Calculated properties

Zn<sub>3</sub>LaP<sub>3</sub> [Pnma]
functional: HSE06
computed band gap: 0.55 eV
lab value: Zn3LaP3 (hexagonal ScAl3C3-type, P63/mmc): band gap 0.4 eV (powder, UV-Vis diffuse reflectance)

BaYb2Se4 [Pnma]
functional: r2SCAN+rVV10
computed band gap: 0.00 eV

ordered Na<sub>1.5</sub>Li<sub>0.5</sub>ZrS<sub>3</sub> [C2/m]
functional: HSE06
computed band gap: 2.55 eV

Sc<sub>5</sub>Si<sub>2</sub>Sb<sub>2</sub> [Cmce]
functional: r²SCAN
computed band gap: 0.00 eV